Calculated properties

Within r²SCAN, lithium ytterbium antimonide (LiYbSb) (#62) is found to have a volume of 23.7 Å³ per atom.

BaMg2F6 (P-31m) was studied in HSE, where its formation energy equals -3.81 eV per atom.

sodium gold chloride (NaAuCl2) (#12) was studied in r2SCAN+rVV10, where its volume equals 25.0 Å³ per atom.

UMn2B2 (I4/mmm) was studied in GGA-PBE, where its largest atomic moment equals 0.62 μB, its magnetisation equals 0.01 T and its size of the spin polarisation at Fermi level equals 39 %.

SrMo2O7 (P2/c) was studied in r²SCAN, where its magnetic moment equals 0.00 μB per atom.

Within r²SCAN, lithium europium molybdenum nitride (Li3EuMoN4) (#23) is found to have a volume of 12.0 Å³ per atom.

hafnium iridium carbide (Hf5Ir3C) (#193) was studied in r²SCAN, where its magnetic moment equals 0.00 μB per atom.

potassium indium tin sulfide (KInSn2S6) (#12) was studied in G0W0 with spin-orbit coupling, where its calculated band gap equals 3.07 eV. Experimentally, KInSn2S6 (layered SnS2-derived, trigonal, R-3m) has a band gap of 2.17 eV (powder, 300 K, UV-Vis diffuse reflectance).

sodium vanadium oxide (Na3VO4) (#31) was studied in r²SCAN, where its density equals 2.60 g/cm³, its energy above competing phases equals -82 meV/atom and its cohesive energy equals 4.75 eV/atom. As measured, Na3VO4 (cubic) has a density of 2.722 g/cm³.

CdS2O7 (#14) was studied in an optimally tuned hybrid with spin-orbit coupling, where its calculated band gap equals 8.65 eV.

praseodymium rhenium silicide (PrRe2Si2) (#74) was studied in GGA-PBE, where its formation energy equals -0.52 eV per atom.

Within r²SCAN, Li5ZnGeAs (P-6m2) (no spin) is found to have a formation energy of -0.60 eV per atom.

lithium europium phosphide (LiEuP) (#194) was studied in r2SCAN+U, where its energy of the trivalent state above the divalent one equals 1.00 eV per ion and its shrinkage in volume from the divalent to the trivalent state equals 12.3 %.

bismuth mercury telluride (Bi2Hg2Te3) (#164) was studied in r2SCAN+rVV10, where its shear modulus equals 10 GPa and its Young's modulus equals 27 GPa.

Within r2SCAN+U+rVV10, manganese iodide (MnI2) (#58) is found to have a volume of 33.5 Å³ per atom.

Be14C5N3 (#166) was studied in r²SCAN, where its magnetic moment equals 0.00 μB per atom.

Within GGA-PBE, scandium zirconium silicide (ScZr2Si3) (#11) is found to have a formation energy of -0.90 eV per atom.

NaBi3O4Br2 (Amm2) was studied in r2SCANh, where its formation energy equals -1.41 eV per atom.

Within r2SCAN+U+rVV10, MoO3·H2O (Cm) is found to have a density of 3.58 g/cm³ and an energy above competing phases of 24 meV/atom. Measurements on H2MoO4 (phase not stated) find a density of 3.112 g/cm³.

Within GGA-PBE, VZn2 intermetallic (#191) is found to have a magnetic moment of 0.00 μB per atom.

A (100)-oriented surface of sodium thallium bromide (Na3TlBr4) (#221) was studied in HSE06, with the vacuum from r2SCAN+rVV10, where its ionisation energy by HSE06 equals 4.17 eV and its electron affinity by HSE06 equals 1.83 eV.

InBa2SbO6 (#225) was studied in r2SCANh, where its calculated least direct gap equals 2.64 eV, its density equals 7.14 g/cm³ and its energy above competing phases equals -78 meV/atom. When InBa2SbO6 (tetragonal) is measured, the density is 7.33 g/cm³.

Within PBEsol+DMFT at 600 K with a fixed double counting, cobalt nickel silicide (Co3NiSi2) (#11) (double counting: fixed, kelvin: 600) is found to have a magnetic ions' share of the states at the poorer edge of the gap by DMFT, taken as 0 if there is no gap or a wide band sets it of 0.0 %.

Within r²SCAN, Mn4Fe2Zn intermetallic (#139) is found to have a density of 7.05 g/cm³, an energy above competing phases of 78 meV/atom, a cohesive energy of 3.34 eV/atom and a states at Fermi level of 0.55 per eV per atom.

barium copper zinc antimonide (Ba2CuZn2Sb3) (#194) was studied in HSE, where its volume equals 29.4 Å³ per atom.

Ti3PbBi2 intermetallic (#187) was studied in r²SCAN, where its calculated band gap equals 0.00 eV.

Within r2SCAN+U, rubidium mercury cobalt fluoride (Rb2HgCoF6) (#225) is found to have a largest atomic moment of 2.62 μB, a magnetisation of 0.00 T and a lead of parallel spins over the best other order of -8.8 meV per magnetic atom.

MnFeRh2 intermetallic (#225) was studied in r²SCAN, where its largest atomic moment equals 3.88 μB, its magnetisation equals 1.92 T, its size of the spin polarisation at Fermi level equals 63 % and its lead of parallel spins over the best other order equals 45.3 meV per magnetic atom.

Within r²SCAN, Lu2YHg3 (P-3m1) is found to have a bulk modulus of 78 GPa.

Within GGA-PBE, thallium copper sulfide (TlCuS2) (#33) is found to have a density of 5.98 g/cm³, an energy above competing phases of 11 meV/atom, a cohesive energy of 3.13 eV/atom and a states at Fermi level of 0.042 per eV per atom. When TlCuS2 (chalcopyrite, I-42d) is measured, the density is 6.32 g/cm³.

Within r²SCAN, LiBO2 (#92) is found to have a volume of 7.3 Å³ per atom. As measured, LiBO2 (P21/c) has a volume of 9.26 Å³/atom (diffraction).

Within r²SCAN, La3Ti2N6 (I4/mmm) is found to have a bulk modulus of 163 GPa.